First-principles data

Formula, Space group, Case, Theory, Remark, Volume [Å³ per atom], observed
SnTi2CaSrO8, Cm, -, DFT-PBEsol, -, 13.3, -
Al2CdSe4, P-42m, -, mBEEF, -, 26.5, Al2CdSe4 (I-4): volume 25.20 Å³/atom (diffraction)
SnAg2H6, P-3m1, -, DFT-PBEsol, -, 12.9, -
La2Zr2O5Te2, I4/mmm, at 6 GPa, DFT-HSE06, -, 19.1, -
PtNa2, Fm-3m, -, DFT-HSE06, -, 26.2, -
ordered Mg0.5Cd0.5S, Pmmn, -, DFT (LDA), -, 18.2, -
ordered Hg0.25Zn0.75S0.25Te0.75, P3m1, +1.6% isotropic strain within the (10-10) plane, DFT-r2SCAN, -, 28.3, -
AlPtAuMg, F-43m, -, rVV10, -, 16.3, -
CuSnBi, P63mc, -, LAK, doubtful: it relaxed to a cell whose proportions differ from the given one's by over 8%, 29.2, -
AlY3N, Pm-3m, -, DFT-PBEsol, -, 21.1, -
magnetite (Fe3O4), Fd-3m, +3% uniaxial strain along [001], SevenNet-0 (machine-learned potential), -, 11.3, "unstrained Fe3O4 (Fd-3m): volume 10.51 Å³/atom (14 K, diffraction)"
Ag3CaSr2, P4/mmm, -, DFT-PBEsol, -, 26.9, -
Sn2Ge2Te5Se3, P1, -, HISS, doubtful: it relaxed to a cell whose proportions differ from the given one's by over 8%, 33.8, -
Al5Sb3Se3, Pmm2, -, PET-MAD-S 1.6 (machine-learned potential), -, 28.4, -
MgCsSbBr6, P312, -, DFT-PBEsol, -, 38.7, -
ZnGe, Cm, -, HISS, -, 19.9, -
NbTaC, Fmmm, -, optB88-vdW, -, 13.1, -
In3Au6Nb2Ta, Cmmm, -, DFT-r2SCAN, -, 18.5, -
SnPb5Se6, P-3m1, -, GFN1-xTB (tight binding), -, 25.3, -
Na2HgSnSe4, I-4, -, DFT-PBEsol, -, 30.4, -
VHfN2, P-6, -, DFT-PBEsol, -, 10.1, -
Mg2Sn4S5Se, Pmm2, -, BEEF-vdW, -, 24.0, -
ordered SrScIn0.75Ga0.25, I4mm, +1% axial strain in the [110] direction, PET-OMat-S (machine-learned potential), -, 31.9, -
ScFe2MoN, P4/mmm, -, DFT-HSE06, -, 13.3, -
AuSrBaAs, F-43m, -, r2SCANh, -, 29.7, -
In2N, R-3m, -, rVV10, -, 18.6, -
MgY2ZrN4, I-42m, -, DFT-HSE06, -, 16.2, -
Pd3Ni3Ti2, C222, -, DFT (LDA), -, 12.7, -
In4ZnP4S, R3m, -, r2SCAN+SOC, -, 24.7, -
1T-TiTe2, -, -, DFT (LDA), -, 25.4, volume 26.76 Å³/atom (diffraction)
Hg3BeS4, I-42m, -1% isotropic strain within the (001) plane, DFT-r2SCAN, -, 22.3, -
PdInNiSn2, P3m1, -, rMS-RPBEl, -, 19.5, -